DFT results

lanthanum palladium germanide (LaPdGe) [I41md]
functional: r2SCAN meta-GGA
net magnetic moment μ: 0.00 Bohr magnetons per atom

AcAgPo2 [P21/c], temperature: 300
functional: Boltzmann equation in PET-MAD, on a structure that the potential relaxed and DFT didn't
average lattice thermal conductivity at 300 K from the Boltzmann transport equation with a machine-learned potential: 0.56 W/(m K)
BTE-calculated κ_latt in the direction of easiest heat flow at 300 K (ML interatomic potential): 0.70 W/(m K)
smallest eigenvalue of κ_lat (ML potential, phonon BTE, T = 300 K): 0.46 W/(m K)
MLIP-based Boltzmann-transport lattice thermal conductivity anisotropy (highest/lowest direction) at 300 K: 1.53
average isotopically pure lattice thermal conductivity at 300 K (BTE, machine-learning potential): 0.56 W/(m K)
average phonon linewidth as a percentage of frequency at 300 K from a BTE calculation with a machine learning potential (MLP): 4.0 %

praseodymium palladium silicide (PrPd6Si4) [P-6m2], (10-10) surface plane
functional: r2SCAN meta-GGA
E_surf: 1.32 J m⁻²

calcium gallium niobium oxide (Ca2GaNbO6) [R3], no spin
functional: r2SCAN meta-GGA
theoretical density: 4.86 g/cc
cohesive energy (E_coh): 6.00 eV per atom

AsSBr [Ama2]
functional: optB86b-vdW
volume per atom: 29.9 Å³ per atom

orthorhombic tin monoselenide [Pnma]
functional: r2SCAN+rVV10
electron density-of-states effective mass: 0.43 m_0
m*e along the lightest axis: 0.17 m_0
electron effective mass in the heaviest direction: 0.50 m_0
energy separation to the next conduction band at the CBM: 0.82 eV
hole density-of-states effective mass: 1.05 m_0
smallest principal effective mass of holes: 0.24 m_0
measured: hole mass = 0.35 m_e (photoemission)

orthorhombic zinc monoarsenide
functional: r2SCANh
net magnetic moment μ: 0.00 Bohr magnetons per atom

α-zirconium nitride iodide [Pmmn]
functional: r2SCAN+rVV10
theoretical density: 5.30 g/cc
energy relative to the most stable decomposition products: -130 meV/atom
cohesive energy (E_coh): 5.74 eV per atom
measured: density = 5.31 g/cm³ (FeOCl type, X-ray density, X-ray powder diffraction)